Computed values

| Formula | Space group | Case | Theory | Remark | Result | observed |
|---|---|---|---|---|---|---|
| ordered Hg0.5Zn0.5O | I-42d | constrained to the CdZnO2 lattice | HSE06 | - | calculated direct gap E_g,dir 0.299 eV | - |
| ScBrI2 | P2_1/m | - | r2SCAN+D3(BJ) | - | calculated direct gap E_g,dir 1.967 eV | - |
| wolframite-type ScTaO4 | P2/c | biaxially strained by -0.75% in the (010) plane | HSE06 | - | calculated direct gap E_g,dir 5.865 eV; elastic strain energy 1.420 meV/atom; ⟨σ_∥⟩ (tension positive) -2.612 GPa | - |
| FeSi-type RuSi | P2_13 | biaxially strained by +1.5% in the (001) plane | TPSS | doubtful: the gap is so narrow that the bands may be crossed or inverted | calculated direct gap E_g,dir 0.330 eV | unstrained RuSi (P213): band gap = 0.31 eV (activated resistivity) |
| TaNiGa | F-43m | biaxially strained by +1% in the (001) plane | HSE06 | - | calculated direct gap E_g,dir 0.377 eV; elastic strain energy 3.154 meV/atom; ⟨σ_∥⟩ (tension positive) 3.240 GPa | - |
| TeO3 | R-3c | +3% uniaxial strain along [0001], other dimensions held | HSE06 | - | calculated direct gap E_g,dir 2.491 eV | - |
| ordered Al0.25Ga0.75Sb0.5As0.5 | P3m1 | at 4 GPa | HSE06 | - | calculated direct gap E_g,dir 0.412 eV | - |
| Cs2PbH4 | I4/mmm | - | HSE06 | - | calculated direct gap E_g,dir 0.603 eV | - |
| KN3 | R-3m | +6.75% shear, axes [1-100] and [11-20] | DD-RSH-CAM | - | calculated direct gap E_g,dir 8.292 eV | - |
| SrPb2Te3 | P-3m1 | - | B3PW91 | - | calculated direct gap E_g,dir 2.094 eV | - |
| Rb2PdO2 | Immm | - | r2SCANh | - | calculated direct gap E_g,dir 2.692 eV | - |
| LaAlSeS | Pm | - | HSE06 | - | calculated direct gap E_g,dir 1.372 eV | - |
| Lu2SSeH2 | P-3m1 | - | SCAN | - | calculated direct gap E_g,dir 2.268 eV | - |
| zinc-blende SiGe | F-43m | at 6 GPa | r2SCANh | - | calculated direct gap E_g,dir 3.249 eV | - |
| LiHfNO | P-6m2 | - | MS2 | - | calculated direct gap E_g,dir 2.131 eV | - |
| LiLaNI | R3m | constrained to the LiLaNBr lattice | HSE06 | - | calculated direct gap E_g,dir 3.021 eV | - |
| SrAu2SiSSe3 | P1 | - | HSE06 | - | calculated direct gap E_g,dir 2.654 eV; harmonic average of the effective mass of holes over crystal directions 0.599 mₑ | - |
| Rb2AgInCl6 | Fm-3m | constrained to the Rb2AgGaCl6 lattice | HSE06 | - | calculated direct gap E_g,dir 2.283 eV | - |
| HgAg2I4 | I-42m | - | DD-r2SCANH | - | calculated direct gap E_g,dir 2.810 eV | HgAg2I4 (I-4): band gap = 2.45 eV (nanostructure, diffuse reflectance) |
| RbTlGe2Cl6 | R3 | - | mTASK | - | calculated direct gap E_g,dir 3.057 eV | - |
| Hf2SnS2Se4 | P3m1 | +1% uniaxial deformation along [11-20] | TASK | - | calculated direct gap E_g,dir 2.153 eV | - |
| SnPbAuI7 | P1 | - | HSE06 | - | calculated direct gap E_g,dir 1.433 eV | - |
| Zr3S2Se4 | P3m1 | - | r2SCAN+D3(BJ) | - | calculated direct gap E_g,dir 1.237 eV | - |
| Li2TiN2 | P-3m1 | on the lattice of Li2HfN2 | r2SCAN0 | - | calculated direct gap E_g,dir 3.319 eV | - |